Na₂TlBiI₄Br₂ (P1) / PBEsol / volume 38.2 Å³/atom
Zr₂Si₂TeSe (P4mm) / PBEsol / bulk modulus 86 GPa
GaAl₂BAs₄ (P3m1) / LDA / volume 20.1 Å³/atom
Ba2In2O5 (Ima2) / PBEsol / volume 16.8 Å³/atom [experiment: volume = 16.97 Å³/atom (diffraction)]
BaIn₂P₂ (P6₃/mmc) / PET-OMat-S (machine-learned potential) / elastic constant C44 35.22 GPa / Poisson's ratio (Hill average) 0.216 / longitudinal speed of sound in a polycrystal 4.224 km/s / transverse speed of sound in a polycrystal 2.542 km/s / elastic Debye temperature 273.3 K
CuAg (Pmmn) / LDA / formation energy 0.12 eV/atom
HfPdZnSi₂ (I4̄m2) / r2SCAN / resistivity at 300 K 37.8 μΩ cm
ZrCoGe (P4/nmm) / HSE06 / formation energy -0.58 eV/atom
SrAgSCl (P4/nmm), +1.2% [001] uniaxial strain / r2SCAN / energy relative to the unstrained cell 0.421 meV/atom / uniaxial stress, positive in tension 0.491 GPa
SnPb2O6 (C2/m) / SevenNet-l3i5 (machine-learned potential) / volume 14.6 Å³/atom
Ni2CuAl2 (P3m1) / EAM (force field) / shear modulus (Hill average) 16.96 GPa / Young's modulus (Hill average) 48.16 GPa / elastic constant C11 123.7 GPa / elastic constant C12 104.8 GPa / elastic constant C13 69.87 GPa / elastic constant C33 166.1 GPa
Zr₂GeN (P6₃/mmc) / HSE06 / lowest optical phonon at the zone centre (negative if imaginary) 86.18 cm⁻¹
Mo₄W₅ (P3̄m1), [11̄00], [0001] shear strain component = +1.5% / CHGNet 0.3.0 (machine-learned potential) / lowest optical phonon at the zone centre (negative if imaginary) 62.23 cm⁻¹
NiFe₅ (P2/m) / PBEsol (remark: doubtful) / formation energy 0.04 eV/atom
BaSrPdAg (Amm2) / SevenNet-l3i5 (machine-learned potential) / lowest optical phonon at the zone centre (negative if imaginary) 53.73 cm⁻¹
CsRbMg₂P₂ (P4mm) / PBEsol / mean electronic relative permittivity 6.515 / long-wavelength refractive index (mean over directions) 2.553